Calculated properties

rVV10 run on trigonal Re2NiO8 (P-3m1), +2% biaxial strain in the (0001) plane finished: volume = 15.4 Å³ per atom
r²SCAN run on rhombohedral NaNCO (R3m) finished: volume = 13.8 Å³ per atom; vs experimental value: volume 13.93 Å³/atom (diffraction)
rVV10 run on SrBi2O4 (C2/m), -1% uniaxial strain along [001] finished: volume = 18.4 Å³ per atom
r²SCAN run on LuSc2InN4 (Pmmm) finished: volume = 12.2 Å³ per atom
r²SCAN run on tetragonal BeCN2 (I-4m2), -2% uniaxial strain along [001] finished: volume = 9.4 Å³ per atom
r²SCAN run on triclinic CuNiRuNb (P-1) finished: volume = 13.2 Å³ per atom
r²SCAN50 run on trigonal Ga2In2As3Sb (P3m1), +1.6% uniaxial strain along [1-100] finished: volume = 26.4 Å³ per atom
HSE run on orthorhombic AlGa2InAs4 (Pmm2), +0.8% biaxial strain in the (100) plane finished: volume = 24.5 Å³ per atom